DFT results

Compound	Symmetry	measured	Method	Volume [A^3/atom]
LaOPRu	P4/nmm	-	r²SCAN	17
ilmenite-type TlSbO3	R-3	TlSbO3 (P6322): volume = 17.40 Å³/atom (diffraction)	r²SCAN+rVV10	17
Ac<sub>2</sub>AlRu<sub>2</sub>	Cmce	-	r²SCAN	24
WSeBr	R3m	-	r²SCAN+rVV10	22
CuNdO<sub>2</sub>	P6<sub>3</sub>/mmc	CuNdO2 (R-3m): volume = 16.99 Å³/atom (diffraction)	r²SCAN	17
HfSeZr	P4/nmm	-	r²SCAN+rVV10	21
MgTeO4	P2/c	-	r²SCAN+rVV10	11
CaScMg2Si2	Pmn21	-	r²SCAN	21
NRuV	P3m1	-	r²SCAN+rVV10	11
Gd<sub>3</sub>GePt<sub>2</sub>Y<sub>2</sub>	I-42m	-	r²SCAN	25
ThSnF6	P21	-	r²SCAN	14
KO<sub>5</sub>Tl<sub>3</sub>U	Cm	-	r²SCAN	20
BaGaHPb	P3m1	-	r²SCAN+rVV10	25
InF3	R-3c	volume = 15.19 Å³/atom (diffraction)	r²SCAN+rVV10	14
antiperovskite CSnY3	-	-	r²SCAN+rVV10	23
Rh3Si2Te4	P21/c	-	r²SCAN+rVV10	21
Be<sub>2</sub>CuGaTe<sub>4</sub>	I-4	-	HSE06+D3	24
ClFMn	Pmmn	-	r²SCAN+rVV10	19
Ti2N2S	P-3m1	-	r²SCAN	12
Al<sub>4</sub>Cu<sub>9</sub>	P-43m	-	r²SCAN	12
F<sub>2</sub>Pb<sub>3</sub>S<sub>2</sub>	R-3m	-	r²SCAN+rVV10	22
BaRuSi	P4/nmm	-	GGA-PBE	29
Hf2N2Po	P-3m1	-	r²SCAN+rVV10	17
ThUSi	P21/m	-	r²SCAN	25